First-principles data

[GGA-PBEsol] KMgSb (space group No. 129), -3% biaxial strain parallel to (110): calculated E_gap = 1.2 eV
[MACE-MPA-0 (machine-learned potential)] ZnSiO₃ (space group No. 62): volume = 9 A^3/atom; vs observed: ZnSiO3 (C2/c): volume = 11.05 Å³/atom (diffraction)
[GGA-PBE] AlGaMgS₄, two-dimensional (2D) nanosheet (remark: doubtful): E_vac − EF = 7.3 eV
[GGA-PBE] VPt₃Se₈ (space group No. 164), +2% [1-100] uniaxial strain: magnetization M = 0.1 μB per atom
[GGA-PBE] Ca₂TiGeN₄ (space group No. 82), -3% biaxial strain parallel to (001): volume = 14 A^3/atom
[r²SCAN] antiperovskite Na₃OBr: hole conductivity effective mass (directional harmonic mean) = 1.672 m_0
[rev-vdW-DF2] 2H-WS₂: C33 = 52.83 GPa, C44 = 17.02 GPa, isotropic Poisson ratio (VRH) = 0.208
[r²SCAN] Ba₂LaTaO₆ (space group No. 148), +1.5% biaxial strain parallel to (0001): volume = 16 A^3/atom
[CHGNet 0.3.0 (machine-learned potential)] ordered InP₀.₅As₀.₅ (space group No. 8): volume = 28 A^3/atom
[GGA-PBEsol] NbFe₃ (space group No. 225): magnetization M = 1.3 μB per atom
[LDA] Ge7Si (space group R3), +2.25% shear strain between [0001] and [1-100]: calculated E_gap = 0.0 eV
[AM05] CuBe4As3 (space group P-6m2) (remark: doubtful: it includes the strain energy of another functional's geometry): formation energy from the elements = 0.5 eV per atom
[SevenNet-l3i5 (machine-learned potential)] CaRuO₃ (space group No. 140) (remark: without LO-TO splitting): top zone-centre optical mode = 583 1/cm
[r²SCAN] TiSiC2 (space group P3m1), +1% biaxial strain in the (0001) plane: static dielectric constant ε0 = 18
[PBE+D3(BJ)] rhombohedral BiI₃: calculated E_gap = 2.4 eV; vs observed: optical gap = 1.68 eV (UV-Vis)
[GGA-PBE] Bi2Al4O9 (space group Pbam), -1% biaxial strain in the (001) plane: electron band mass = 0.57 m_0
[GGA-PBE] ordered Sn₀.₂₅Ge₀.₇₅ (space group No. 115), (100) biaxial strain, ε∥ = +2%, ε⊥ = 0: DOS near EF (about ±0.2 eV) = 0.085 states/eV per atom, elastic strain energy = 8.121 meV per atom, average in-plane stress (tensile positive) = 2.281 GPa
[LDA] WSSe (space group No. 160): calculated minimum direct energy gap = 1.716 eV; vs observed: WSSe (alloy, P63/mmc): optical gap = 1.77 eV (1 layer, micro-photoluminescence peak)
[GGA-PBEsol] Fe₂Co₃Ni₃ (space group No. 115), (001) biaxial strain, ε∥ = +2.25%, ε⊥ = 0: magnetization M = 1.5 μB per atom
[LDA] TaNbC2 (space group P3m1), on the lattice of TaNbN2: ⟨dNN⟩ = 2.026 angstrom, mean C-site bond distance (CN = 4) = 2.037 angstrom
[optB88-vdW] Zn2SnGeO6 (space group R3), -1.2% biaxial strain in the (0001) plane: volume = 11 A^3/atom
[r²SCAN] SrPb₃ (space group No. 221), -3% biaxial strain parallel to (001) (remark: doubtful): DOS near EF (about ±0.2 eV) = 0.413 states/eV per atom, average band velocity magnitude at EF = 5.314 10⁵ m/s, elastic strain energy = 10.33 meV per atom
[GGA-PBE] Cu₂FeGeS₄ (space group No. 42), shear strain of +3% between the [010] and [001] directions: highest spin magnetic moment among all atomic sites = 3.091 μ_B, elastic strain energy = 2.216 meV per atom, shear component of the stress tensor = 1.252 GPa; vs observed: unstrained Cu2FeGeS4 (I-42m): ordered moment = 3.5 μB (for Fe, 4.2 K, powder neutron diffraction)
[BLYP] Ru₂FeBi (space group No. 225): DOS near EF (about ±0.2 eV) = 0.751 states/eV per atom, average band velocity magnitude at EF = 2.307 10⁵ m/s, spin polarization around the Fermi energy = -40.25 %, highest spin magnetic moment among all atomic sites = 3.252 μ_B
[GGA-PBE] ScBi₂FeO₆ (space group No. 146), +0.75% [0001] uniaxial strain (remark: not the ground state): highest spin magnetic moment among all atomic sites = 4.138 μ_B
[GGA-PBE] Li₂NbSbO₆ (space group No. 146), fixed Li₂NbBiO₆ cell: calculated E_gap = 2.4 eV
[GGA-PBE] Sc₅AlN₆ (space group No. 12), -2% biaxial strain parallel to (001): calculated E_gap = 0.0 eV
[MS2] Sc₂In₂GaN₅ (space group No. 8) (remark: doubtful: it includes the strain energy of another functional's geometry): formation energy from the elements = -0.7 eV per atom
[HSE06] LaScSi₂O₇ (space group No. 5): calculated E_gap = 6.5 eV
[r²SCAN] NaSmS₂ (space group No. 166): DOS near EF (about ±0.2 eV) = 0.355 states/eV per atom, average band velocity magnitude at EF = 1.111 10⁵ m/s, spin polarization around the Fermi energy = 100 %, highest spin magnetic moment among all atomic sites = 4.938 μ_B
[WC] AlTaO4 (space group Cmmm): softest optical mode frequency at q = 0 (negative if unstable) = 102.5 1/cm
[GGA-PBE] TiV2NbO8 (space group Cmm2), +4.5% shear strain between [001] and [100]: DOS near EF (about ±0.4 eV) = 0.370 states/eV per atom, spin polarization around the Fermi energy = 93.56 %, highest spin magnetic moment among all atomic sites = 1.419 μ_B, elastic strain energy = 6.850 meV per atom, shear component of the stress tensor = 4.471 GPa